NiIn<sub>4</sub>Ag (space group P4/mmm, tetragonal), +1% (001) biaxial strain by GGA-PBEsol => volume 20.3 Å³ per atom
MgCd<sub>2</sub>Hg<sub>2</sub>Te<sub>5</sub> (space group I-4m2, tetragonal) by PET-MAD-S 1.6 (machine-learned potential) => volume 35.0 Å³ per atom
C<sub>8</sub>H<sub>20</sub>Cu<sub>2</sub>I<sub>2</sub>N<sub>4</sub>S<sub>4</sub> (space group P-1, triclinic), +1.5% (010) biaxial strain by HSE06+D3 => volume 12.6 Å³ per atom [measured: unstrained C8H20Cu2I2N4S4 (P-1): volume 12.75 Å³/atom (296 K, diffraction)]
CrNi<sub>6</sub>As (space group P4/mmm, tetragonal) by r²SCAN => volume 11.2 Å³ per atom
C4H12Pb (space group Pnma) by rVV10 => volume 9.9 Å³ per atom
Co<sub>3</sub>Al<sub>2</sub> (space group P4/mmm, tetragonal), +1% (001) biaxial strain by MEAM (force field) => volume 11.7 Å³ per atom
Ca<sub>4</sub>SnTe<sub>5</sub> (space group I4/mmm, tetragonal), 1.5 GPa by r²SCAN => volume 31.6 Å³ per atom
Ta<sub>7</sub>TiAu<sub>4</sub> (space group I4mm, tetragonal) by GGA-PBEsol => volume 17.2 Å³ per atom
L12 triiron aluminide (space group Pm-3m, cubic) by r²SCAN => volume 12.1 Å³ per atom
SiSe (silicon monoselenide) (space group Fm-3m, cubic) by r²SCAN+rVV10 => volume 20.0 Å³ per atom
Bi<sub>2</sub>InO<sub>4</sub>F (space group C2/m, monoclinic) by MACE-MPA-0 (machine-learned potential) => volume 14.5 Å³ per atom
HfNbCoSi<sub>2</sub> (space group C2/m, monoclinic), +3% (010) biaxial strain by HSE06 => volume 15.0 Å³ per atom